DFT results

Ca2HfZrSbP3 (Pm), at 4 GPa; DFT-PBEsol (remark: without LO-TO splitting); highest zone-center phonon frequency 342 cm⁻¹
Ni6SnSb (P-6m2); DFT-HSE06; volume 12.5 Å³ per atom
FInO3Se (P21/m); mBEEF; computed smallest direct gap 4.215 eV
O3PbTi (P21/m), -1.5% equibiaxial strain in (100); DFT-r2SCAN (remark: without LO-TO splitting); highest zone-center phonon frequency 810 cm⁻¹ [lab value: unstrained O3PbTi (tetragonal perovskite, P4mm): highest zone-centre phonon = 626.8 cm⁻¹ (ceramic, 300 K, unpolarised Raman)]